First-principles data

As measured, bulk Al2O3 (phase not stated) has a band gap of 8.8 eV (approximate). r2SCAN predicts that Al₂O₃ (112̄0) in R3m (slab thickness = 4.5 Å) has a calculated energy band gap of 3.62 eV.
r2SCAN+D3(BJ) gives a two-dimensional crystal of VSe₂ in P3̄m1 (1-layer-thick film) a calculated energy band gap of 0.00 eV.
Experiment gives bulk LiCl (Fm-3m) a band gap of 9.4 eV. HSE06@PBE gives rock-salt LiCl (110) (slab thickness = 3.6 Å) a calculated energy band gap of 6.47 eV.
HSE06 predicts that the (11-20) surface of GaAlPSb in P3m1 (8.2 Å film) has a calculated energy band gap of 1.84 eV.
Experimentally, BN (P-6m2) has an optical gap of 5.83 eV (film, 1 layer, UV-vis absorption). HSE06@PBE predicts that a two-dimensional crystal of BN in P6̄m2 (1-layer-thick film) has a calculated energy band gap of 5.65 eV.
As measured, bulk ZnO (P63mc) has a band gap of 3.37 eV (300 K). r2SCAN predicts that wurtzite ZnO (101̄0) (slab thickness = 14.2 Å) has a calculated energy band gap of 1.22 eV.
LDA predicts that BaSrZr₂O₆ in Fm3̄m has a calculated energy band gap of 3.16 eV.
HSEsol predicts that CdHgSeTe (112̄0) in R3m (slab thickness = 8.9 Å) has a calculated energy band gap of 1.68 eV.
WC gives AlBN₂ (112̄0) in P3m1 (slab thickness = 5.7 Å) a calculated energy band gap of 2.37 eV.
r2SCAN gives Ti₆BGa₂ in P6̄2m a calculated energy band gap of 0.00 eV.
MS2 predicts that the (110) surface of RuIrGaAl in P4mm (8.5 Å film) has a calculated energy band gap of 0.00 eV.
PBEsol gives Cs₃Sr₂PbCl₉ in P3̄m1 a calculated energy band gap of 4.33 eV.